Simulation summary

Compound  Space group  Theory  Remark  Result  observed
orthoferrite TmFeO3  -  r2SCAN0  in its own antiferromagnetic order; 4f moments left out  magnetization M 0.00 μB/atom  -
Ba4Ga4SnSe12  P-421c  r2SCAN0  -  lattice parameter along the a axis 13.732 angstrom; c-axis length 6.526 angstrom  a = 13.607, c = 6.51 Å (153 K, diffraction)